Simulation summary

ordered Cd₀.₈Hg₀.₂Te [#82] by PBE0@PBE -> calculated bandgap energy 1.8 eV [experiment: Cd0.8Hg0.2Te (alloy, F-43m): band gap = 1.05 eV (300 K, optical transmission)]
Ga₃SbTe₆, two-dimensional crystal by PW91 -> calculated bandgap energy 0.3 eV
ordered Cd₀.₅Zn₀.₅Te [#156] by PBE+D3 -> calculated bandgap energy 0.7 eV
Na₂Sb₂Te₃Se [#6] by PW91 -> calculated bandgap energy 0.7 eV
GaBP2 [P3m1], (11-20) surface, 3.5 Å film by optB88-vdW -> calculated bandgap energy 1.3 eV
zirconium molybdate [#164] by HSE -> calculated bandgap energy 4.5 eV
In6P3Sb2As [Cm], (010) surface, 6.5 Å film by PW91 -> calculated bandgap energy 0.5 eV
V₂CO₂ [#119], two-dimensional crystal, 2 monolayers by LDA -> calculated bandgap energy 0.0 eV
wurtzite ZnSe [P63mc], (11-20) surface, 8.1 Å film by GGA-PBE -> calculated bandgap energy 2.1 eV [experiment: bulk ZnSe (wurtzite, P63mc): band gap = 2.8 eV (300 K, direct)]
hexagonal sodium antimonide [#194], (101̄1) surface, slab thickness = 8.3 Å by HSE -> calculated bandgap energy 0.8 eV [experiment: Na3Sb (hexagonal, P63/mmc): band gap = 1.1 eV (n-type photocathode)]
KCaCO₃F, (112̄0)-oriented film, ~8 Å thick, outermost O replaced by Se by GGA-PBEsol -> calculated bandgap energy 2.9 eV
FeCo₄ [#71], (001) surface, slab thickness = 6.3 Å by vdW-DF-cx -> calculated bandgap energy 0.0 eV
ordered Sn₀.₅Ge₀.₅F₂ [#4], two-dimensional crystal, 1 layer thick by r2SCAN+rVV10+SOC -> calculated bandgap energy 4.3 eV
CdZnSe2 [Pmc21], (010) surface, 7.2 Å film by LDA -> calculated bandgap energy 1.6 eV [experiment: bulk CdZnSe2 (alloy, F-43m): band gap = 2.1 eV (experimental value quoted from Adachi's 2009 compilation)]
YLu₃O₆ [#146] by HSE06@PBE -> calculated bandgap energy 6.3 eV
NbIrSi [Pnma], (001) surface, 14.5 Å film by revPBE -> calculated bandgap energy 0.0 eV
BiInSe₃ [#11], two-dimensional crystal, 1 layer thick by PBE+D3(BJ) -> calculated bandgap energy 0.7 eV [experiment: BiInSe3 (alloy, R-3m): band gap = 0.85 eV (film, optical)]
FeTeS [#31], (100) surface, slab thickness = 3.6 Å by AM05 (remark: doubtful) -> calculated bandgap energy 0.0 eV
zinc-blende boron phosphide [#216] by HSE06@PBE -> calculated bandgap energy 2.0 eV [experiment: band gap = 2.0 eV (zinc blende)]
MoSeTe [#164] by LDA -> calculated bandgap energy 0.3 eV
ordered Al₀.₇₅Ga₀.₂₅P [#215] by PBE0@PBE -> calculated bandgap energy 2.9 eV
NiCu₃ [#166] by GGA-PBEsol -> calculated bandgap energy 0.0 eV [experiment: Cu0.75Ni0.25 (alloy, Fm-3m): band gap = 0 eV (metallic, no gap)]
MgZnSi₂O₆ [#23] by PBE0 -> calculated bandgap energy 6.6 eV
RuZr, (110)-oriented film, ~11 Å thick, outermost Ru replaced by Pt by r²SCAN -> calculated bandgap energy 0.0 eV